Within PBE, AgIn [P-6m2] ((11-20)-plane biaxial strain: -2%) is found to have an average volume per atom of 21.3 Å³/atom.
Within GFN1-xTB (tight binding), Ge5Si9 [R3m] is found to have an average volume per atom of 22.8 Å³/atom.
thallium(I) hexafluorosilicate (Tl2SiF6) [Fm-3m] was studied in r²SCAN, where its average volume per atom equals 16.7 Å³/atom.
rhombohedral perovskite potassium niobium oxide was studied in PBEsol, where its average volume per atom equals 12.8 Å³/atom. In the lab, KNbO3 (P4mm) shows a volume of 12.98 Å³/atom (diffraction).
Within PW91, CuPt [P-6m2] is found to have an average volume per atom of 14.1 Å³/atom.
FeNi [P-6m2] (under uniaxial strain of -2.4% in the [1-100] direction) was studied in PBEsol, where its average volume per atom equals 10.7 Å³/atom. When unstrained FeNi (P4/mmm) is measured, the volume is 11.49 Å³/atom (diffraction).
delta-niobium mononitride was studied in SevenNet-0 (machine-learned potential), where its average volume per atom equals 11.0 Å³/atom. In experiments on it, the volume is 10.47 Å³/atom (diffraction).
HfSeTe [P-6m2] (-0.5% biaxial strain in the (0001) plane) was studied in LDA, where its average volume per atom equals 25.4 Å³/atom.
ordered SrZr0.5Ti0.5O3 [Pmm2] was studied in AM05, where its average volume per atom equals 13.2 Å³/atom.
Within LDA, AsB2GaN2 [P3m1] is found to have an average volume per atom of 10.1 Å³/atom.
AlIn2Sb3 [I-4m2] was studied in PBEsol, where its average volume per atom equals 32.7 Å³/atom.
2H-tin(IV) sulfide ((0001)-plane biaxial strain: -2.4%) was studied in r²SCAN+D3(BJ), where its average volume per atom equals 22.3 Å³/atom.
lithium indium telluride (LiInTe2) [Fd-3m] was studied in PBEsol, where its average volume per atom equals 26.2 Å³/atom.
CrSO6 [I4/mmm] (at 7.5 GPa) was studied in PET-OMat-S (machine-learned potential) (remark: doubtful: it relaxed to a cell whose proportions differ from the given one's by over 8%), where its average volume per atom equals 11.0 Å³/atom.
Li2NaSb [Fm-3m] was studied in MACE-MPA-0 (machine-learned potential), where its average volume per atom equals 20.0 Å³/atom.
ZrTiO4 [Cmmm] was studied in PBE, where its average volume per atom equals 11.9 Å³/atom.